Fe3RhSi4 (R3, no. 146) by DFT-PBEsol => elastic constant C13 145.3 GPa, elastic constant C33 407.8 GPa, elastic constant C44 108.9 GPa, largest spin moment on one atom 0.465 μB, Poisson's ratio (Hill average) 0.284, longitudinal speed of sound in a polycrystal 7.311 km/s
Ru3Ni (Pmm2, no. 25) by DFT (LDA) => density of states within about 0.2 eV of the Fermi level 1.027 states/eV per atom, mean Fermi velocity 3.491 10⁵ m/s
HfGeO4 (C2/m, no. 12) by SCAN => mean electron effective mass 0.48 electron masses
Ta3Co5 (Cmmm, no. 65), uniaxial strain ε = -3.6% along [010] by DFT-r2SCAN => lattice constant a 6.992 Å, lattice constant b 7.514 Å, lattice constant c 3.890 Å, density 13.61 g/cm³, mean distance to the nearest neighbour 2.510 Å, shortest distance from Co to its first shell of neighbours 2.483 Å
Li3GaN2 (Ia-3, no. 206), under biaxial strain of -1% in the (110) plane by PET-OMat-S (machine-learned potential) => volume 9.2 Å³ per atom [experiment: unstrained Li3GaN2 (Ia-3): volume = 9.20 Å³/atom (diffraction)]
SrCd2Sb2 (P-3m1, no. 164) by WC => theoretical band gap 0.00 eV
Mg4Rh2PtAu (R-3m), +1% biaxial strain in the (0001) plane, other dimensions held by DFT-r2SCAN => mean distance to the nearest neighbour 2.683 Å, shortest distance from Rh to its first shell of neighbours 2.682 Å, longest distance from Rh to its first shell of neighbours 2.754 Å
Ca3ZnO (Pm-3m, no. 221), +2% (110) biaxial strain, out-of-plane dimension fixed by DFT-r2SCAN => mean distance to the nearest neighbour 2.625 Å, shortest distance from O to its first shell of neighbours 2.426 Å, longest distance from O to its first shell of neighbours 2.450 Å